First-principles data

r²SCAN+D4 gives CaMg$_{2}$P$_{2}$O$_{8}$ (R$\bar{3}$, No. 148) a calculated direct band gap of 6.471 eV.

r2SCAN meta-GGA gives LaGaSe$_{2}$ (Pmn2$_{1}$, No. 31) an atomic volume of 25.1 Å^3/atom.

r2SCAN meta-GGA gives Ge3Si5 (P-4m2) (+3.6% biaxial strain in the (110) plane) an atomic volume of 21.9 Å^3/atom.

HSE06 hybrid DFT predicts that ordered HgS$_{0.25}$Te$_{0.75}$ (Pmm2, No. 25) has a calculated band gap of 0.00 eV.

When unstrained TaAl3 (I4/mmm) is measured, a = 3.842, c = 8.553 Å (diffraction). When unstrained TaAl3 (I4/mmm) is measured, the density is 6.889 g/cm³ (X-ray). r2SCAN meta-GGA gives D022 TaAl3 (I4/mmm) (-1% biaxial strain in the (001) plane) a cell length a of 3.797 angstrom, a c lattice constant of 8.537 angstrom, a crystallographic density D$_{x}$ of 7.065 g cm⁻³, an average nearest-neighbor distance ⟨d$_{NN}$⟩ of 2.685 angstrom, a shortest Al nearest-neighbour distance of 2.685 angstrom and a longest Al bond length in the first coordination shell of 2.857 angstrom.

r2SCAN meta-GGA predicts that K$_{4}$InI$_{3}$Br$_{2}$ (C2/m, No. 12) has an atomic volume of 41.1 Å^3/atom.

HSE06 hybrid DFT gives TiNiCuAl (F-43m) (+1% biaxial strain in the (001) plane) a lowest q = 0 optical phonon frequency ν$_{opt}$ (minus sign if imaginary) of 127.6 1/cm.

WC gives AuInPd (R-3m) an electronic density of states near the Fermi level (within about 0.2 eV) of 0.353 states/eV per atom.

GGA-PBEsol predicts that Li$_{2}$MgSiSe$_{3}$S (P1, No. 1) has a bulk modulus K of 37 GPa.

WC predicts that Ba$_{2}$Ca$_{2}$Sb$_{2}$O (I4/mmm, No. 139) has a formation energy from the elements of -1.83 eV atom⁻¹.

DFT-LDA predicts that HgGeF$_{6}$ (R$\bar{3}$, No. 148) has an atomic volume of 12.6 Å^3/atom.

DFT-LDA predicts that Sn2PtSe6 (P-31m) has an atomic volume of 23.4 Å^3/atom.

r2SCAN meta-GGA gives Sr2AsCl (R-3m) (+1% biaxial strain in the (0001) plane) (remark: without LO-TO splitting) a top zone-centre optical mode of 164 1/cm.

r²SCAN+SOC gives SrPt$_{2}$Zn$_{3}$ (P6/mmm, No. 191) (shear strain of +2.25% between the [11$\bar{2}$0] and [1$\bar{1}$00] directions) a calculated band gap of 0.00 eV.

HSE06 hybrid DFT gives OsPdP (F$\bar{4}$3m, No. 216) a lowest q = 0 optical phonon frequency ν$_{opt}$ (minus sign if imaginary) of 228.2 1/cm.

HSE06 hybrid DFT gives ordered Sr$_{1.75}$Ca$_{0.25}$P (R3m, No. 160) (remark: without LO-TO splitting) a top zone-centre optical mode of 266 1/cm.

HSE06 hybrid DFT gives CaTi2Cu3 (P4/mmm) (remark: doubtful) an atomic volume of 16.9 Å^3/atom.

LDA (VWN) predicts that ScTiFe$_{4}$ (F$\bar{4}$3m, No. 216) (remark: doubtful) has a total magnetic moment per atom of 0.96 μB/atom.

GGA-PBEsol gives MgZnSSe (R3m) (+3% biaxial strain in the (10-10) plane) (remark: doubtful) a low-frequency dielectric constant of 9.0.

MACE-MPA-0 (machine-learned potential) gives GePb$_{5}$C$_{2}$ (P3m1, No. 156) (remark: without LO-TO splitting) a top zone-centre optical mode of 565 1/cm.

GFN1-xTB (tight binding) predicts that InAl$_{2}$P$_{3}$ (Imm2, No. 44) has an atomic volume of 23.0 Å^3/atom.

GGA-PBEsol predicts that BeCdSn$_{2}$P$_{4}$ (I$\bar{4}$, No. 82) has a calculated band gap of 0.80 eV.

GLLB-SC predicts that SrSiN$_{2}$ (I$\bar{4}$2d, No. 122) has a m$_{h}$* (harmonic average over directions) of 1.600 m0.

r2SCAN meta-GGA predicts that LaScIn$_{2}$O$_{6}$ (R$\bar{3}$, No. 148) (uniaxial [11$\bar{2}$0] strain of +1.6%, laterally clamped) has a low-frequency dielectric constant of 16.1.

SCAN gives BeSe (P42/mnm) (+1% uniaxial strain along [001]) an atomic volume of 18.0 Å^3/atom.

GGA-PBEsol gives BaCu2BP (I4mm) (remark: without LO-TO splitting) a top zone-centre optical mode of 458 1/cm.

GGA-PBEsol gives stannite-type CZGS (remark: without LO-TO splitting) a top zone-centre optical mode of 368 1/cm.

CHGNet 0.3.0 (machine-learned potential) predicts that Mo4W5 (P-3m1) (+1.5% shear strain between [1-100] and [0001]) has a lowest q = 0 optical phonon frequency ν$_{opt}$ (minus sign if imaginary) of 62.23 1/cm.

r2SCAN meta-GGA gives Na$_{3}$SrCa$_{2}$AsSb$_{2}$ (Amm2, No. 38) an atomic volume of 28.4 Å^3/atom.

SevenNet-l3i5+D3(BJ) (machine-learned potential) predicts that MgSiN2 (Cm) has an atomic volume of 10.6 Å^3/atom.

GGA-PBEsol gives PbH$_{2}$CdO$_{2}$Cl$_{2}$ (P3m1, No. 156) a formation energy from the elements of -1.13 eV atom⁻¹.

GGA-PBEsol gives CsLiSO$_{4}$ (F$\bar{4}$3m, No. 216) (remark: doubtful: two programs disagree under PBEsol) a lowest q = 0 optical phonon frequency ν$_{opt}$ (minus sign if imaginary) of 27.98 1/cm.